{"formula": "brannerite-type thorium titanate", "xc": "HSE06", "calculated energy band gap [eV]": 4.68}
{"formula": "alpha-GeSe", "sg": "Pnma", "xc": "r2SCAN+rVV10", "calculated energy band gap [eV]": 1.01, "experimental value": "band gap 1.0 eV (single crystal, optical absorption)"}
{"formula": "KLi2As", "sg": "R-3m", "xc": "DD-r2SCANH with spin-orbit coupling", "calculated energy band gap [eV]": 1.55}
{"formula": "LiPF6 (lithium hexafluorophosphate)", "sg": "P-31c", "xc": "r2SCAN0", "calculated energy band gap [eV]": 12.48}
{"formula": "FeGaS3", "sg": "Cm", "xc": "HSE06", "calculated energy band gap [eV]": 2.07}
{"formula": "RbTlSe2", "sg": "I4/mcm", "xc": "r2SCAN", "calculated energy band gap [eV]": 1.43}
{"formula": "YbPt2Sb", "sg": "P63/mmc", "xc": "PBE", "calculated energy band gap [eV]": 0.00}
{"formula": "CuScS2", "sg": "P3m1", "xc": "HSE06", "calculated energy band gap [eV]": 1.85, "experimental value": "band gap 2.05 eV (powder, diffuse reflection spectroscopy)"}
{"formula": "PdBrCl", "sg": "Pc", "xc": "r2SCAN+rVV10", "calculated energy band gap [eV]": 0.61}
{"formula": "Ho2(BF4)3F3", "sg": "C2", "xc": "HSE06", "remark": "4f levels left out", "calculated energy band gap [eV]": 9.29}
{"formula": "IrTeBr", "sg": "C2/m", "xc": "DD-r2SCANH with spin-orbit coupling", "calculated energy band gap [eV]": 1.67}
{"formula": "Ga2TeS2", "sg": "I41md", "xc": "HSEsol", "calculated energy band gap [eV]": 3.00}
{"formula": "LiH2PO4", "sg": "C2", "xc": "GW (G0W0 from r2SCAN)", "calculated energy band gap [eV]": 9.24}
{"formula": "ZnInSnN3", "sg": "Cm", "xc": "HSE06", "calculated energy band gap [eV]": 0.75}
{"formula": "BaTlAsP6", "sg": "P21/m", "xc": "r2SCAN", "calculated energy band gap [eV]": 1.61}
{"formula": "OsAsTe", "sg": "Fdd2", "xc": "HSE06", "calculated energy band gap [eV]": 1.95}